When LuIr3Te6 (R-3) is calculated with r2SCAN+D4, the E_form is -0.56 eV per atom.
We ran r²SCAN on LiCaN (Pnma) and found that its shear modulus is 43.3 GPa and its E is 109 GPa.
When ordered Hg0.5Zn0.5F2 (I4_1/a, no. 88) is calculated with HSE, the calculated smallest direct gap is 4.19 eV.
We ran GGA-PBE on TiFeCs2O4 (I-4, no. 82) and found that its ρ_calc is 4.67 g cm⁻³ and its cohesive energy per atom is 5.01 eV per atom.
We ran r²SCAN on Ti6Sb2N (P-3m1, no. 164) and found that its mean atomic volume is 16.0 A^3/atom.
We ran HSE06+D3 on Hg3Se2F2 (I2_13, no. 199) and found that its calculated bandgap energy is 2.73 eV.
When Ir2AuAgO4 (R-3m, no. 166) is calculated with vdW-DF3-opt2, the magnetization M is 0.00 μB/atom.
We ran r2SCAN+U+rVV10 on Mo2Co3Br12 (P31m, no. 157) and found that its maximum local moment m_max is 2.67 μB, its magnetisation μ_0M is 0.23 T and its energy advantage of parallel spin alignment over the best alternative arrangement is -4 meV per magnetic atom.
When CoCrSiP (P2_1, no. 4) is calculated with r²SCAN, the maximum local moment m_max is 0.80 μB, the magnetisation μ_0M is 0.00 T, the abs(P(E_F)) is 93 % and the energy advantage of parallel spin alignment over the best alternative arrangement is -25.2 meV per magnetic atom.
We ran HSEsol on PtCs2As2 (Cmcm, no. 63) and found that its mean atomic volume is 35.0 A^3/atom.
We ran r2SCAN+U on MnFeF5 (C2/m) and found that its ρ_calc is 3.31 g cm⁻³ and its decomposition energy (negative if stable) is 45 meV per atom.
When CrKO2 (P6_3/mmc, no. 194) is calculated with GGA-PBE, the magnetization M is 0.00 μB/atom.
We ran r²SCAN on ordered K1.5Na0.5O (P4_2/mcm, no. 132) and found that its mean atomic volume is 19.6 A^3/atom.
We ran r2SCAN with spin-orbit coupling in second variation on VReBr6 (R3) and found that its orbital moment m_L of the most magnetic atom calculated with r²SCAN is -0.027 μB.
We ran r2SCAN+D4 on IrTeI (P3m1, no. 156) and found that its calculated bandgap energy is 0.98 eV.
When RhSc2 (I4/mcm, no. 140) is calculated with r²SCAN, the mean atomic volume is 20.0 A^3/atom.
We ran r²SCAN on CsP2 (R-3m, no. 166) (nonmagnetic calculation) and found that its ρ_calc is 3.18 g cm⁻³, its cohesive energy per atom is 2.98 eV per atom and its N(E_F) is 0.94 per eV per atom.
We ran the RPA on formation and cohesion (on PBEsol's orbitals) on SnLi3 (Fm-3m, no. 225) and found that its RPA atomization energy per atom is 2.28 eV per atom.
We ran r²SCAN on HgKCsTe2 (I-4m2, no. 119) and found that its magnetization M is 0.00 μB/atom.
When Mn2Fe2Ge (I4/mmm) is calculated with r²SCAN, the mean atomic volume is 12.9 A^3/atom.
When Ir3LuB (Pm-3m, no. 221) is calculated with r²SCAN, the E_form is -0.73 eV per atom.
When VRbF4 (P4/mbm, no. 127) is calculated with r2SCAN+U, the mean atomic volume is 15.4 A^3/atom.
When Fe2BaO4 (Ima2, no. 46) is calculated with r2SCAN+U, the mean atomic volume is 15.7 A^3/atom. In the lab, Fe2BaO4 (Cmc21) shows a volume of 15.40 Å³/atom (diffraction).
We ran r2SCAN+rVV10 on PbCl2 (Fm-3m) and found that its E_form is -1.43 eV per atom. Experiment gives PbCl2 (PbCl2 type) a formation enthalpy of -85.9 kcal/mol (298 K).
We ran PBE against the same mixture on PtTl2I6 (P4/mnc, no. 128) (compare: mixture) and found that its energy above the competing phase assemblage with the Perdew-Burke-Ernzerhof functional is -22 meV per atom.
When Sn2GeBr5 (P-3m1, no. 164) is calculated with r2SCAN+rVV10, the magnetization M is 0.00 μB/atom.
When cubic InN is calculated with HSE, the calculated bandgap energy is 0.47 eV. Experimentally, it has a band gap of 0.61 eV (zincblende, direct).
When BiMn6O12P (F-43m, no. 216) is calculated with r²SCAN, the maximum local moment m_max is 3.64 μB, the magnetisation μ_0M is 1.34 T, the abs(P(E_F)) is 100 % and the energy advantage of parallel spin alignment over the best alternative arrangement is 7 meV per magnetic atom.
When Mn2Mg3Na5Se10 (C2/m, no. 12) is calculated with GGA-PBEsol (remark: the magnetic order is undecided), the magnetization M is 0.29 μB/atom.
When Pb3RhRb (P6_3/mmc, no. 194) is calculated with r2SCAN+rVV10, the magnetization M is 0.00 μB/atom.
We ran PBEsol+DMFT at 600 K on GaCr5 (C2/m, no. 12) (double counting: following, kelvin: 600) and found that its smaller of the magnetic-ion shares of the valence and conduction band edge states in DMFT, taken as 0 when no gap exists or a wide band sets it is 0.0 %.
We ran r²SCAN on Fe8V2C (Cmmm, no. 65) and found that its E_form is -0.06 eV per atom.